DFT results

Q: What does optB86b-vdW give for Th2P3S (#51)?
A: The net magnetic moment μ is 0.00 μB per atom.

Task: estimate the phonons alone in r²SCAN, at 300 K result for Y3C2 (#164).
Answer: electron MFP at 300 K (r²SCAN, incl. SOC correction if any) 9.8 nm and electron-phonon resistivity ρ_e-ph at T = 300 K 41.67 μΩ cm

Task: estimate the DFT (r2SCAN) result for a (010)-oriented surface of CaAlTiN3 (#9).
Answer: surface energy 1.66 J/m²

Task: estimate the r²SCAN+U result for LiCu3HfTiO6 (#5).
Answer: net magnetic moment μ 0.00 μB per atom

Task: estimate the DFT (r2SCAN) result for a (100)-oriented surface of CoNiPt (#40).
Answer: vacuum work function 5.20 eV

Task: estimate the TASK result for InSiPS (#186).
Answer: calculated band gap 1.43 eV

Task: estimate the r²SCAN+rVV10 result for a (10-11)-oriented surface of skutterudite Ge3Ir2S3.
Answer: surface energy 1.33 J/m²

Task: estimate the strained cells' stresses (r²SCAN) result for MgCd2ZnSb4 (#7) (temperature: 600, bands: hse06, carriers: electrons, doping: 19).
Answer: longitudinal modulus used as AMSET input 78 GPa

Q: What does the bands' velocities (r²SCAN, with PBEsol's spin-orbit correction) give for Ag2Au3 (#83)?
A: The plasma energy ħω_p (r2SCAN) is 7.40 eV.

Task: estimate the hybrid DFT (HSE06) result for Mg2SeS (P-4m2) (temperature: 300).
Answer: κ_L along the highest-κ_L direction (BTE, HSE06, 300 K) 21.34 W m⁻¹ K⁻¹, isotopically pure mean κ_L at 300 K (HSE06, BTE) 21.10 W m⁻¹ K⁻¹, relative contribution of four-phonon processes to the scattering of heat-carrying modes at 300 K, from the Boltzmann transport equation with HSE06 10.3 %, phonon mean-free-path at a normalised accumulated thermal conductivity of 0.5 at 300 K (Peierls–Boltzmann equation, HSE06) 100.8 nm, a-axis lattice thermal conductivity at 300 K (BTE, HSE06) 21.34 W m⁻¹ K⁻¹ and lattice contribution to the thermal conductivity along b at 300 K (Boltzmann transport, HSE06 hybrid functional) 21.34 W m⁻¹ K⁻¹

Task: estimate the DFT (r2SCAN) result for GaAlGeSiAs2 (#156).
Answer: crystal density 4.30 g/cm^3, energy above the convex hull of competing phases 34 meV atom⁻¹ and E_coh 3.78 eV/atom

Task: estimate the hybrid DFT (HSE06) result for Ga4Hf3Te8 (#166).
Answer: net magnetic moment μ 0.00 μB per atom

Task: estimate the PBE0 result for CaTiSiO5 (C2/c).
Answer: calculated minimum direct energy gap 5.60 eV, crystal density 3.54 g/cm^3 and energy above the convex hull of competing phases -17 meV atom⁻¹
Experimentally, CaTiSiO5 (C2/c) has a density of 3.523 g/cm³ (sphene, 298 K, X-ray diffraction).

Q: What does DFT (r2SCAN) give for Zn2AsN3 (#36)?
A: The elastic shear modulus is 88 GPa and the Young's modulus E is 226 GPa.

Q: What does r²SCANh, of the electrons alone, at long wavelengths give for Cd2SnGeP4 (#82)?
A: The birefringence Δn is 0.024 and the refractive index (RI) is 3.139.

Q: What does DFT (PBEsol) give for a (10-12)-oriented surface of NbC8 (#191)?
A: The vacuum work function is 4.48 eV.

Task: estimate the r²SCAN+rVV10 result for CuInTeS (#24).
Answer: calculated band gap 0.21 eV

Q: What does r²SCAN+rVV10 give for KTi3Te6 (#162)?
A: The crystal density is 4.71 g/cm^3, the energy above the convex hull of competing phases is -1 meV atom⁻¹, the E_coh is 3.97 eV/atom and the Fermi-level density of states is 0.50 per eV per atom.

Q: What does PBEsol, with HSE06's band energies give for YS2 (#12)?
A: The ρ_acoustic/ρ_total for holes, to the nearest 5% is 10 %, the hole momentum relaxation time is 9 fs, the μ_h (best axis, full matrix elements) is 23 cm²/(V s), the p-type Seebeck coefficient magnitude predicted by that model for 10¹⁸ carriers/cm³ is 550 μV/K, the hole density-of-states effective mass (HSE06 bands) is 2.89 m_e and the weighted hole mobility μ(m*_DOS/m_e)^(3/2) is 62 cm²/(V s).

Task: estimate the r²SCAN, with independent particles result for NdThSbS (#160) (gap: HSE06, wavelength: 193, period: 100, width: 30, height: 150).
Answer: index of refraction of the film at 193 nm 2.02 and imaginary refractive index k of the film at 193 nm 1.97

Task: estimate the r²SCAN+rVV10 result for 1T-RhTe2.
Answer: elastic shear modulus 21 GPa and Young's modulus E 57 GPa

Task: estimate the DFT (r2SCAN) result for Ge9O3N10 (#11).
Answer: cell volume per atom 15.4 A^3/atom

Q: What does DFT (r2SCAN) give for Sr3(BO3)P (#194)?
A: The cell volume per atom is 19.1 A^3/atom.
Experiment gives it a volume of 19.02 Å³/atom (diffraction).

Task: estimate the r²SCAN+rVV10 result for PtHfS4 (#164).
Answer: crystal density 6.73 g/cm^3, energy above the convex hull of competing phases 7 meV atom⁻¹ and E_coh 5.30 eV/atom

Task: estimate the hybrid DFT (HSE06) result for GaAl4As5 (#160).
Answer: calculated minimum direct energy gap 2.14 eV

Q: What does DFT (r2SCAN) give for Ti2AlC2 (#187)?
A: The elastic shear modulus is 123 GPa and the Young's modulus E is 302 GPa.

Q: What does DFT (r2SCAN) give for ZnRh2Se4 (#227) (temperature: 600, carriers: electrons, doping: 19)?
A: The AMSET-calculated n-type mobility at 600 K along the axis with the second-highest mobility is 262 cm²/(V s), the polar optical phonon (POP) fraction of intrinsic electron scattering at 600 K is 86 %, the inverse electron lifetime due to polar phonons in the impurity-free crystal at 600 K is 12.5 per ps, the AMSET carrier mobility at an n-type doping level of 10¹⁹ cm⁻³ and T = 600 K is 149 cm²/(V s), the electron conductivity σ_n at 600 K (10¹⁹ electrons/cm³, AMSET) is 238 S/cm and the conduction-band deformation potential is 3.1 eV.

Task: estimate the DFT (r2SCAN) result for Cs2CuSbSe4 (#70).
Answer: crystal density 4.53 g/cm^3 and E_coh 3.00 eV/atom

Q: What does hybrid DFT (HSE06) give for NaBiSe2 (#141)?
A: The minimum vertical separation between the two lowest conduction bands near the CBM (HSE06, up to 5 eV) is 0.30 eV.

Task: estimate the r²SCAN's bands fitted to HSE06's (with spin-orbit coupling) result for Zn2AuInTe4 (#121) (temperature: 600, bands: hse06, carriers: holes, doping: 19).
Answer: band gap used in the calculation (HSE06 with spin-orbit coupling) 0.79 eV

Q: What does DFT (r2SCAN) give for SrCeHf2O7 (#74)?
A: The E_form is -3.66 eV/atom.

Task: estimate the a learned potential, on a structure that the potential relaxed and DFT didn't result for AgBO2 (#92).
Answer: equilibrium volume V_0 from ML force field relaxation only (no DFT relaxation) 10.26 A^3/atom, MLIP formation energy (MLIP-relaxed structure, no DFT relaxation) -1.661 eV/atom and MLIP energy above competing phases (MLIP-relaxed structure, no DFT relaxation) 91 meV atom⁻¹